DFT results

## orthorhombic Pb2SnSe3 [Immm], (100) surface plane, 4.3 Å thin film
hybrid DFT (HSE06) results
theoretical band gap: 1.99 eV
experiment: Pb2SnSe3 (alloy, Fm-3m): band gap = 0.1 eV (film, doped, 2 K, infrared Landau-level magneto-spectroscopy)